Calculated properties

As measured, SnO2 (P42/mnm) has a highest zone-centre phonon of 777 cm⁻¹ (rutile, single crystal, B2g mode). At the PET-OMAD-S (machine-learned potential) level, rutile stannic oxide (relaxed from the rutile structure) (remark: without LO-TO splitting) shows a top optical phonon of 724 cm-1.
When unstrained InP (F-43m) is measured, the band gap is 1.34 eV (298 K). At the GLLB-SC level, InP (indium(III) phosphide) (under biaxial strain of -1.5% in the (001) plane, other dimensions fixed) shows a calculated band gap of 1.64 eV.
In experiments on ZrAg (P4/nmm), the volume is 19.85 Å³/atom (diffraction). At the r2SCAN level, B11 ZrAg shows a volume of 20.0 Å³/atom.
At the HSE06 level, ScAlN2 [R-3m] (-0.8% biaxial strain in the (0001) plane) shows a calculated smallest direct gap of 3.910 eV.
Experiment gives unstrained AlN (wurtzite, P63mc) a band gap of 6.2 eV (298 K). According to PBEsol, AlN (aluminum nitride) ([11-20] axis strained uniaxially by +1.5%) has a calculated smallest direct gap of 3.969 eV.
Measurements on unstrained LiAlO2 (P41212) find a volume of 10.43 Å³/atom (345 K, diffraction). According to PET-OMat-S (machine-learned potential), alpha-lithium metaaluminate ([0001] axis strained uniaxially by -3%) has a volume of 8.0 Å³/atom.
According to PET-OMAD-S (machine-learned potential), delafossite copper gallium oxide [R-3m] (pressurized to 10 GPa) has a lowest optical phonon at the zone centre (negative if imaginary) of 115.0 cm⁻¹, a mean lattice thermal conductivity at 300 K of 20.92 W/(m K), a lattice thermal conductivity across the c axis at 300 K of 18.17 W/(m K), a lattice thermal conductivity along the c axis at 300 K of 26.42 W/(m K) and a mean lattice thermal conductivity at 300 K with a single isotope of each element of 21.30 W/(m K).
At the LDA level, TiMoZrC [P6_3mc] shows a calculated band gap of 0.00 eV.
According to rSCAN, Sc2BC2 [I4/mmm] has a density of states within about 0.2 eV of the Fermi level of 0.351 states/eV per atom.
In experiments on unstrained CdTe (zincblende, F-43m), the hole mass is 0.63 m_e (300 K). According to revTPSS, CdTe (cadmium telluride) ([111] axis strained uniaxially by -3%) has a hole mass (harmonic mean over directions) of 0.203 m_e, an energy relative to the unstrained cell of 4.664 meV/atom and a uniaxial stress, positive in tension of -1.367 GPa.
In the lab, BeNi (Pm-3m) shows a Young's modulus of 186 GPa (B2). According to PET-OMAD-S (machine-learned potential), BeNi [Pm-3m] has a shear modulus (Hill average) of 86.41 GPa, a Young's modulus (Hill average) of 223.1 GPa, an elastic constant C11 of 236.6 GPa, an elastic constant C12 of 148.7 GPa, an elastic constant C44 of 135.5 GPa and a Poisson's ratio (Hill average) of 0.291.
According to HSEsol, YScAlN3 [P3m1] (under biaxial strain of -3% in the (0001) plane, other dimensions fixed) has a calculated band gap of 1.08 eV.